Calculated properties

PET-OMat-S (machine-learned potential) predicts that tetragonal Pd4GeSi (space group P4mm) has a softest optical mode frequency at q = 0 (negative if unstable) of 65.20 cm⁻¹.

SevenNet-l3i5 (machine-learned potential) gives rhombohedral YNiAuZn (space group R3m) (remark: without LO-TO splitting) a highest optical phonon frequency at Γ of 198 cm⁻¹.

HSE06 hybrid DFT predicts that cubic CdZrCu4 (space group F-43m) has a D(E) averaged from about 0.2 eV below to about 0.2 eV above E_F of 0.139 states/eV per atom, a G_VRH of 62.05 GPa, a Hill Young's modulus E_H of 159.7 GPa, an elastic modulus C11 of 191.6 GPa, an elastic modulus C12 of 91.23 GPa and an elastic modulus C44 of 71.51 GPa.

SOGGA predicts that rhombohedral InB3P3Sb (space group R3m) has a volume per atom of 15.9 A^3/atom.

Measurements on SnO2 (P42/mnm) find a band gap of 3.6 eV (bulk). HSE06 hybrid DFT predicts that cassiterite (tin dioxide) has a computed electronic band gap of 2.93 eV.

DFT (PBEsol) gives MgBe5S2Te4 (space group P3m1) a bulk elastic modulus of 61 GPa.

HSE06 hybrid DFT gives cubic Rb2LiYI6 (space group Fm-3m) (on the lattice of Cs2LiYI6) (remark: without LO-TO splitting) a highest optical phonon frequency at Γ of 182 cm⁻¹.

OFR2 predicts that rhombohedral MgBe3S2Te2 (space group R3m) has a hole conductivity effective mass (directional harmonic mean) of 0.427 m0.

AM05 gives orthorhombic TiCuAl (space group Immm) a volume per atom of 14.3 A^3/atom.

HSE06 hybrid DFT gives tetragonal Zr2PdNi3In2 (space group P-4m2) a D(E) averaged from about 0.2 eV below to about 0.2 eV above E_F of 0.567 states/eV per atom.

r2SCAN meta-GGA predicts that rhombohedral SnAs2Te4 (space group R-3m) (remark: doubtful: it includes the strain energy of another functional's geometry) has a formation energy of -0.05 eV atom⁻¹.

DFT (PBEsol) predicts that trigonal InAl5As4P2 (space group P3m1) (remark: without LO-TO splitting) has a highest optical phonon frequency at Γ of 440 cm⁻¹.

r2SCAN meta-GGA gives monoclinic AgBi3O6 (space group P2/m) a formation energy of -0.97 eV atom⁻¹.

DFT (PBEsol) predicts that scheelite-type BaMoO4 (space group I41/a) has a frequency of the highest optical mode at Γ in the computed cell of 892.5 cm⁻¹.

r2SCAN meta-GGA predicts that orthorhombic Cs2Ag2TiSe4 (space group C222) has a softest optical mode frequency at q = 0 (negative if unstable) of 25.52 cm⁻¹, a mean clamped-ion dielectric constant of 4.921 and a directionally averaged long-wavelength refractive index of 2.218.

r2SCAN+D3(BJ) predicts that trigonal Ba2OsO6 (space group P-3m1) has a softest optical mode frequency at q = 0 (negative if unstable) of 97.63 cm⁻¹, a mean clamped-ion dielectric constant of 5.486 and a directionally averaged long-wavelength refractive index of 2.342.

HISS gives Al2Si2S3O3 (space group P1) (remark: doubtful) an electron band mass of 0.48 m0.

DFT-LDA predicts that monoclinic KNaCu2TeSe (space group C2/m) (remark: doubtful: it includes the strain energy of another functional's geometry) has a formation energy of -0.56 eV atom⁻¹.

r2SCAN meta-GGA predicts that orthorhombic Lu2Pt2Al (space group Immm) (remark: without LO-TO splitting) has a highest optical phonon frequency at Γ of 343 cm⁻¹.

PBEsol+SOC gives full-Heusler FeCo2In a net spin moment of 1.28 μB per atom.

DFT (PBEsol) predicts that monoclinic Y2InSc3O6 (space group C2/m) has a bulk elastic modulus of 122 GPa.

WC predicts that trigonal TiSi5C6 (space group P3m1) has a computed electronic band gap of 1.03 eV.

r2SCAN+D3(BJ) predicts that rhombohedral Cu2TeCl6 (space group R-3) has a formation energy of -0.67 eV atom⁻¹.

rMS-RPBEl gives orthorhombic MgPd5 (space group Cmmm) (+2.4% biaxial strain in the (001) plane) a computed electronic band gap of 0.00 eV.

r2SCAN meta-GGA gives cubic perovskite BaMoO3 (+3.6% biaxial strain in the (001) plane, other dimensions held) a D(E) averaged from about 0.2 eV below to about 0.2 eV above E_F of 0.438 states/eV per atom, a strain energy per atom of 42.02 meV/atom and an average in-plane normal stress (+ tensile, − compressive) of 13.06 GPa.

When Mg3La (Fm-3m) is measured, the volume is 26.16 Å³/atom (diffraction). DFT (PBEsol) gives cubic Mg3La (space group Fm-3m) a volume per atom of 25.6 A^3/atom.

HSE06 hybrid DFT predicts that Lu2Sc4Bi3Te3 (space group C2/m) has a formation energy of -1.08 eV atom⁻¹.

r2SCAN+rVV10 gives hexagonal IrCuAl2 (space group P-6m2) a volume per atom of 13.7 A^3/atom.

DFT (PBEsol) predicts that CrB-type calcium monosilicide has a D(E) averaged from about 0.2 eV below to about 0.2 eV above E_F of 0.477 states/eV per atom, an average v_F of 3.696 10⁵ m/s, a direction-averaged Drude plasma frequency of 3.030 eV and an orientation-averaged ρλ product of 24.04 10⁻¹⁶ Ω m².

DFT (PBEsol) gives tetragonal Zr2Ge (space group I4/mcm) a D(E) averaged from about 0.4 eV below to about 0.4 eV above E_F of 0.564 states/eV per atom and a frequency of the highest optical mode at Γ in the computed cell of 265.7 cm⁻¹.

SG4 gives Pd3AgCu2 (space group P4/mmm) a volume per atom of 13.9 A^3/atom.

r2SCAN meta-GGA predicts that MgZn2Sc2O6 (space group R3m) has a volumetric mass density of 4.239 g/cc, an average distance from each atom to its closest neighbor of 1.981 Å, a cell length a of 3.336 Å, a lattice parameter c of 41.58 Å and a d_avg (Sc site to first-shell neighbours) of 2.095 Å.